Simulation summary

Calculations on Al₆GaSb₇ (space group R3m) with PET-OMat-S (machine-learned potential) yield an average volume per atom of 30 Å³ per atom.

Calculations on ordered Sn₀.₅Ge₀.₂Si₀.₃ (space group Imm2) (biaxially strained by -0.8% in the (100) plane) with GFN1-xTB (tight binding) yield an average volume per atom of 27 Å³ per atom.

Calculations on CuHfIn (space group P6₃mc) with WC yield an average volume per atom of 18 Å³ per atom.

With SOGGA, we obtain for Cu₆TaVZn₄ (space group I4/mmm) (at 10 GPa) an average volume per atom of 12 Å³ per atom.

With PBEsol, we obtain for Au4Al (space group I4/m) an average volume per atom of 17 Å³ per atom. When Au4Al (P213) is measured, the volume is 16.59 Å³/atom (diffraction).

Calculations on Ba₃O₇Sn₂ (space group Cmmm) with r2SCAN+rVV10 yield an average volume per atom of 15 Å³ per atom.

With r2SCAN, we obtain for BaBeCaSb₂ (space group Cmc2₁) an average volume per atom of 30 Å³ per atom.

Calculations on L12 Co₃Cr with r2SCAN yield an average volume per atom of 11 Å³ per atom.

Calculations on Sn3Si5 (space group P-43m) with vdW-DF-cx yield an average volume per atom of 25 Å³ per atom.

With PET-OMat-S (machine-learned potential), we obtain for Ca₂CuLa (space group P4mm) an average volume per atom of 32 Å³ per atom.

Calculations on PbTiO3 (space group R3m) with r2SCAN+rVV10 yield an average volume per atom of 12 Å³ per atom. Experiment gives PbTiO3 (P4mm) a volume of 12.67 Å³/atom (158 K, diffraction).

With r2SCAN+SOC, we obtain for Ir₃PtSn₈ (space group Pm3̄m) an average volume per atom of 22 Å³ per atom.

With r2SCAN, we obtain for BaMgCu2P2 (space group P-3m1) (-0.5% biaxial strain in the (11-20) plane) an average volume per atom of 19 Å³ per atom.

Calculations on TaAu (space group P4/nmm) with rev-vdW-DF2 yield an average volume per atom of 18 Å³ per atom.

Calculations on SbN2Se2 (space group C2/m) with r2SCAN+D3(BJ)+SOC yield an average volume per atom of 25 Å³ per atom.

With HSE06, we obtain for Cu₂HgPbS₄ (space group I4̄2m) (at 3 GPa) an average volume per atom of 21 Å³ per atom.

Calculations on Ge₄IrRu (space group P4/mmm) with PBEsol yield an average volume per atom of 17 Å³ per atom.

Calculations on CoKSe₂ (space group R3m) with HISS+SOC yield an average volume per atom of 21 Å³ per atom.

Calculations on AlS₂Tl (space group C2/c) with LDA (remark: doubtful: it relaxed to a cell whose proportions differ from the given one's by over 8%) yield an average volume per atom of 22 Å³ per atom.

Calculations on Cu₂GaInTe₄ (space group I4̄2m) (biaxially strained by +1.5% in the (001) plane) with r2SCAN+D3(BJ)-ATM+SOC yield an average volume per atom of 29 Å³ per atom.

Calculations on BiCd₂O₆Sb (space group R3̄) with PBEsol yield an average volume per atom of 14 Å³ per atom.

Calculations on BiCsK₂ (space group Fm3̄m) with PBEsol yield an average volume per atom of 41 Å³ per atom.

With PBEsol, we obtain for Al₄MoNbTi₂ (space group Pmmm) an average volume per atom of 16 Å³ per atom.

With r2SCAN+SOC, we obtain for HfRu₂Sb₂Zr (space group P4̄m2) an average volume per atom of 21 Å³ per atom.